Cs2LiInCl6 in Fm-3m (on the lattice of Cs2LiFeCl6) was studied in r²SCAN, where its electron band mass equals 0.55 mₑ. GaAlPAs in P3m1 (+1.5% biaxial strain in the (0001) plane) was studied in WC, where its electron band mass equals 0.09 mₑ. Within r²SCAN, Ruddlesden–Popper Sr4Ti3O10 (at p = 3 GPa) is found to have an electron band mass of 0.65 mₑ. Within mBJ, Pb3WO6 in Fm-3m, #225 (at p = 3 GPa) is found to have an electron band mass of 0.49 mₑ. ordered Mg0.5Cd0.5TlF3 in P4/mmm, #123 (at p = 12 GPa) was studied in r²SCAN, where its electron band mass equals 0.42 mₑ. Within HSE06, ordered MgSe0.25S0.25Te0.5 in Aem2, #39 is found to have an electron band mass of 0.21 mₑ. Al4BAs5 in I-4m2, #119 (at the lattice parameters of Al4BP5) was studied in HSE06, where its electron band mass equals 0.33 mₑ. SnBr2 in Pnma (-3% uniaxial strain along [001]) was studied in LDA, where its electron band mass equals 0.44 mₑ. LaYO2Te in I4mm, #107 was studied in HSE06 (remark: doubtful: the result may have an error that comes from the set-up or the analysis), where its electron band mass equals 4.05 mₑ. Li2HgSiS2Se2 in Ama2, #40 was studied in r²SCAN, where its electron band mass equals 0.19 mₑ. Within r²SCAN, Ca2ZrPdO6 in Fm-3m, #225 (remark: doubtful) is found to have an electron band mass of 0.39 mₑ. rock-salt zinc(II) oxide in Fm-3m, #225 ([111] axis strained uniaxially by -1%) was studied in HSE06, where its electron band mass equals 0.23 mₑ. As measured, unstrained ZnO (P63mc) has an electron mass of 0.3 m_e.